Calculated properties

t-AlF3
functional: r²SCAN
bulk modulus K: 118 GPa
experimental value: AlF3 (R-3c): bulk modulus = 53.06 GPa (powder, 295 K, diamond-anvil X-ray diffraction)